Simulation summary

AuBi2 (Fm-3m), (111) face, 8.2 Å thick film; PW91; mean density of states in a window of roughly ±0.2 eV centred on EF 0.459 states/eV per atom
Ti2NbCN2 (P-3m1); DFT-PBE; mean density of states in a window of roughly ±0.2 eV centred on EF 0.373 states/eV per atom
LaTh3Zn2 (Fmm2), (110) face, 7.3 Å thick film; DFT-r2SCAN; mean density of states in a window of roughly ±0.2 eV centred on EF 1.037 states/eV per atom
osbornite (TiN); WC; mean density of states in a window of roughly ±0.2 eV centred on EF 0.421 states/eV per atom; mean Fermi speed 7.098 10⁵ m/s
PdZnAl, (110) thin film, approx. thickness 8 Å, Ag instead of the outermost Zn; DFT-PBEsol; mean density of states in a window of roughly ±0.2 eV centred on EF 0.420 states/eV per atom
hexagonal TaSi2, (0001) face, 6.6 Å thick film; DFT (LDA); mean density of states in a window of roughly ±0.2 eV centred on EF 0.857 states/eV per atom
rock-salt HfN, (110) face, 6.4 Å thick film; DFT-PBE (remark: doubtful); mean density of states in a window of roughly ±0.2 eV centred on EF 0.392 states/eV per atom
face-centered cubic Ni; DFT (LDA); mean density of states in a window of roughly ±0.2 eV centred on EF 1.600 states/eV per atom; mean Fermi speed 2.954 10⁵ m/s; electron spin polarization in an energy window around EF -79.20 %; largest atomic spin magnetic moment 0.638 μ_B [measured: ordered moment 0.62 μB (for Ni, neutron scattering)]
HfTiSi2, (100) thin film, ~7 Å thick, indexed on the ordered crystal's axes, outermost Ti replaced by Nb; revPBE; mean density of states in a window of roughly ±0.2 eV centred on EF 0.653 states/eV per atom
IrCo3Ni2 (P-3m1), (10-10) face, 8.8 Å thick film; vdW-DF-C09; mean density of states in a window of roughly ±0.2 eV centred on EF 1.329 states/eV per atom; electron spin polarization in an energy window around EF -51.06 %; largest atomic spin magnetic moment 1.868 μ_B
corundum-type V2O3 (R-3c), (0001) surface, 7.2 Å film; DFT-PBE; mean density of states in a window of roughly ±0.2 eV centred on EF 0.553 states/eV per atom; electron spin polarization in an energy window around EF 89.75 %; largest atomic spin magnetic moment 1.773 μ_B
ZrTiN2 (P4/mmm), (110) face, 8.8 Å thick film; DFT-PBEsol; mean density of states in a window of roughly ±0.2 eV centred on EF 0.459 states/eV per atom
BaPtSi, (001) film, about 10 Å thick (on the ordered crystal's own axes), with Ga for the outermost Pt; DFT-PBEsol; mean density of states in a window of roughly ±0.2 eV centred on EF 0.434 states/eV per atom
W2AlN (P6_3/mmc), (10-10) face, 12.3 Å thick film; DFT-r2SCAN; mean density of states in a window of roughly ±0.2 eV centred on EF 0.488 states/eV per atom
NiCuAl (I4mm), (110) surface, 6.2 Å film; DFT (LDA); mean density of states in a window of roughly ±0.2 eV centred on EF 0.416 states/eV per atom
Bi3Se4 (R-3m); PBE+D3(BJ); mean density of states in a window of roughly ±0.2 eV centred on EF 0.396 states/eV per atom
In2GaTe4 (P3m1), nanosheet, 1 layer thick; PBE+D3(BJ); mean density of states in a window of roughly ±0.2 eV centred on EF 0.512 states/eV per atom
NiCuAl2 (Imm2), (100) face, 5.5 Å thick film; DFT-PBEsol (remark: doubtful); mean density of states in a window of roughly ±0.2 eV centred on EF 0.293 states/eV per atom
L12 AuCu3 (Pm-3m), (111) face, 6.5 Å thick film; DFT-PBEsol (remark: doubtful: the k-mesh, or the interpolation on it, may be too coarse); mean density of states in a window of roughly ±0.2 eV centred on EF 0.506 states/eV per atom
FeNi4 (Immm); vdW-DF-cx; mean density of states in a window of roughly ±0.2 eV centred on EF 1.158 states/eV per atom; electron spin polarization in an energy window around EF -69.68 %; largest atomic spin magnetic moment 2.537 μ_B
MoPI (P6_3mc), nanosheet, layer count 5; PBE+D3(BJ); mean density of states in a window of roughly ±0.2 eV centred on EF 0.337 states/eV per atom
Pd (Fm-3m), (110) surface, 5.6 Å film; PBE+SOC; mean density of states in a window of roughly ±0.2 eV centred on EF 2.425 states/eV per atom
TiCo2Hg (Fm-3m), (110) face, 4.3 Å thick film; RPBE; mean density of states in a window of roughly ±0.2 eV centred on EF 1.111 states/eV per atom
Au (Fm-3m), (110) surface, 11.4 Å film; DFT-PBE; mean density of states in a window of roughly ±0.2 eV centred on EF 0.350 states/eV per atom